Calculations on La3Rh18Ga2Si10 (space group C2) (distant dopant pair) with r²SCAN+rVV10 yield a D(E) averaged from about 0.4 eV below to about 0.4 eV above EF of 0.365 states/eV per atom.
Calculations on Te incorporated on the Sb sublattice (TeSb) (site 3 of 4) in ordered GaAs0.5Sb0.5 (space group P1) (1 of 8 replaced) with r²SCAN+rVV10 yield a calculated maximum gap around the Fermi energy of 0.276 eV and a calculated E_LUMO − E_HOMO of 0.000 eV. When undoped GaAs0.5Sb0.5 (alloy, F-43m) is measured, the band gap is 0.81 eV.
With MS2, we obtain for a neutral H interstitial (H_i) in LiMnSb (space group P4/nmm) (calculated in a cell of 24 atoms) a calculated maximum gap around the Fermi energy of 0.334 eV and a calculated E_LUMO − E_HOMO of 0.334 eV.
With PBEsol, we obtain for a (11-20)-oriented YZrPSe surface (space group R3m) (3.8 Å thick) a D(E) averaged from about 0.2 eV below to about 0.2 eV above EF of 0.947 states/eV per atom.
Calculations on Fe incorporated on the Ni sublattice (FeNi) (site 1 of 4) in CoPdNi4 (space group Cm) (1 of 24 replaced) with PBEsol yield a D(E) averaged from about 0.4 eV below to about 0.4 eV above EF of 1.266 states/eV per atom, a spin polarisation near the Fermi level of -66.98 %, a total spin moment ms of the cell of 30.79 Bohr magnetons and a highest spin moment of any atom of 2.862 Bohr magnetons.
Calculations on a sheet of W2S3Te (space group C2/m) (2 layers) with GW (G₀W₀@r²SCAN) yield a calculated VBM–CBM gap of 1.56 eV.
With r2SCAN, we obtain for ordered PbSe0.5Te0.5 (space group Pmn2_1) a calculated smallest valence-to-conduction band gap at the same k-point of 0.869 eV. As measured, PbSe0.5Te0.5 (alloy, Fm-3m) has a band gap of 0.3 eV (300 K, optical gap).
With r2SCAN, we obtain for TiRu3O8 (space group P2/m) a D(E) averaged from about 0.4 eV below to about 0.4 eV above EF of 0.583 states/eV per atom.
With PBEsol, we obtain for Ca2Zn3Ge (space group Pmc21) a B0 of 56 GPa.
Calculations on a (001)-oriented NaCl-type GaP surface (5.1 Å thick) with rSCAN yield a vacuum work function of 5.45 eV. In experiments on GaP (F-43m), the work function is 4.8 eV.
With PBEsol, we obtain for a (100)-oriented Pd8AuSn2 surface (space group C2/m) (13.3 Å thick) a D(E) averaged from about 0.2 eV below to about 0.2 eV above EF of 0.540 states/eV per atom.
With r2SCAN, we obtain for a neutral Hf-site vacancy (VHf) (4-fold site) in Hf5Sb3 (space group Fmmm) (32-atom cell, Hf-rich growth conditions) a formation enthalpy of 1.00 eV.
Calculations on a free-standing 2D crystal of SrBiSe2F (space group P4/nmm) (1L nanosheet) with PET-MAD-S 1.6+D3(BJ) (machine-learned potential) yield an energy of cleavage of 0.60 J m⁻².
With r2SCAN, we obtain for a (110)-cut slab of Zr4NS (t_film ≈ 8 Å, surface ∥ parent {100}_tet, Se replacing the outermost S) a vacuum work function of 3.01 eV.
With SCAN+rVV10, we obtain for a (10-11)-oriented Rh3In4 surface (space group R-3m) (11.5 Å thick) a D(E) averaged from about 0.2 eV below to about 0.2 eV above EF of 0.596 states/eV per atom.
With MS1, we obtain for Na3Sr3La3O2F16 (space group P1) (distant dopant pair) a total spin moment ms of the cell of 2 Bohr magnetons and a highest spin moment of any atom of 0.731 Bohr magnetons.
Calculations on TiSnPt2Se8 (space group Cm) with optB88-vdW (remark: doubtful: it includes the strain energy of another functional's geometry) yield a formation energy of -0.48 eV atom⁻¹.
With MACE-MPA-0 (machine-learned potential), we obtain for a (010)-oriented Na2Cu2ZrS4 surface (space group C2/m) (5.5 Å thick) a surface energy per unit area of 0.66 J m⁻².
Calculations on a free-standing 2D crystal of Ge8S3Se3Te2 (space group Cm) (1L nanosheet) with MS1 (remark: doubtful) yield an E_vac − E_VBM of 4.69 eV.
Calculations on LiAgScAlSe4 (space group I-4) with BEEF-vdW yield a formation energy of -1.05 eV atom⁻¹.
Calculations on a (0001)-oriented CoNi2Al4 surface (space group R-3m) (12.9 Å thick) with MACE-MPA-0 (machine-learned potential) yield a surface energy per unit area of 1.59 J m⁻².
With PBEsol, we obtain for Cr2Pd3Pt3 (space group Fmmm) a D(E) averaged from about 0.4 eV below to about 0.4 eV above EF of 1.143 states/eV per atom, a spin polarisation near the Fermi level of 56.43 %, an isotropic shear modulus μ (Hill approximation) of 102.7 GPa, an isotropic Young's modulus in the Voigt–Reuss–Hill (VRH) scheme of 268.3 GPa, a highest spin moment of any atom of 2.647 Bohr magnetons and an enthalpy of mixing ΔH_mix from the Pm-3m end members CrPt3 and CrPd3 of -17.34 meV/atom.
Calculations on Pb incorporated on the Tl sublattice (PbTl) in KTlSe2 (space group I4/mcm) (1 of 8 replaced) with r2SCAN yield a lattice constant a of 8.148 angstrom, a lattice constant c of 7.151 angstrom, a ⟨d⟩ from the doped site to its 4 NNs of 2.817 angstrom and a per-atom volume change ΔV/V0 of 0.351 %.
Calculations on Zn incorporated on the Au sublattice (ZnAu) in Lu2Au2In (space group P4/mbm) (1 of 12 replaced) with r²SCAN+rVV10 yield a D(E) averaged from about 0.4 eV below to about 0.4 eV above EF of 0.496 states/eV per atom.